r²SCAN gives MgO6Sb2V (R3, rhombohedral) a largest atomic spin magnetic moment of 1.000 μB.

PET-OMAD-S (machine-learned potential) predicts that N8Si5Zr (Pm, monoclinic) ((010) biaxial strain, ε = -1.5%) has an E_strain of 6.948 meV/atom and an average in-plane normal stress (+ tensile, − compressive) of -6.583 GPa.

GGA-PBE predicts that cementite (iron carbide) (Pnma, orthorhombic) has a distance from carbon to the furthest atom in its first coordination sphere of 2.010 Å.

GGA-PBEsol gives YbSi (ytterbium silicide) (Cmcm, orthorhombic) (+1.6% [100] uniaxial strain) a volume per atom of 23 Å³/atom.

PW91 gives a two-dimensional crystal of CSiSnV (remark: not the ground state) a magnetic moment per atom of 0.6 μ_B/atom.

r2SCAN+SOC gives ZnAu2Sb2 (zinc gold antimonide) (I4/mmm, tetragonal) (remark: doubtful: it includes the strain energy of another functional's geometry) an enthalpy of formation of 0.2 eV/atom.

revPBE gives platinum (Pt) an elastic stiffness coefficient c44 of 58.97 GPa. Measurements on Pt (Fm-3m) find a C44 of 76.5 GPa (single crystal, 300 K).

r2SCAN+rVV10 gives lead tellurite (PbTeO3) (P2_1/m, monoclinic) (-2% [010] uniaxial strain) an orientationally averaged effective hole mass (harmonic average) of 1.597 mₑ, an E_strain of 1.626 meV/atom and a stress along the uniaxial loading direction (positive for tension) of -1.479 GPa.

PBEsol+D3(BJ) predicts that alpha-LiFeO2-type lithium indium oxide (at p = 5 GPa) has an electron effective mass of 0.31 mₑ.

DFT-LDA gives Ni6S2Sb (I4mm, tetragonal) a volume per atom of 13 Å³/atom.

GGA-PBE predicts that pyrite iron(II) disulfide has a Hill-averaged shear modulus GH of 136.5 GPa, a VRH-averaged elastic modulus E of 317.6 GPa, an elastic stiffness coefficient c11 of 399.6 GPa, an elastic stiffness coefficient c12 of 35.82 GPa and an elastic stiffness coefficient c44 of 112.5 GPa. Measurements on it find a shear modulus of 132.5 GPa (pyrite), a Young's modulus of 299.9 GPa (pyrite), a C11 of 381.8 GPa (single crystal, 300 K), a C12 of 31 GPa (single crystal, ultrasonic) and a C44 of 105 GPa (pyrite, single crystal).

r²SCAN gives ScIn2GaN4 (scandium indium gallium nitride) (P3m1, trigonal) a volume per atom of 14 Å³/atom.

PET-OMat-S (machine-learned potential) gives Hf3CoNi2P3 (hafnium cobalt nickel phosphide) (Amm2, orthorhombic) (remark: without LO-TO splitting) a highest Γ-point phonon frequency of 377 cm⁻¹.

PBE+U predicts that CaVMn2O7 (calcium vanadium manganese oxide) (Pmmn, orthorhombic) has a magnetic moment per atom of 0.6 μ_B/atom.

GGA-PBEsol predicts that Pd5AuSn2 (Amm2) (at 12 GPa) has a lattice parameter a of 4.541 Å, a unit cell dimension b of 5.612 Å, a c-axis lattice parameter of 9.511 Å, a D_calc of 13.24 g/cm^3, a mean NN distance of 2.733 Å and a smallest first-neighbour distance of gold of 2.728 Å.

GGA-PBEsol predicts that GeHfO4 (F-43m) (remark: doubtful) has a mean NN distance of 1.784 Å and a lattice parameter a of 8.514 Å.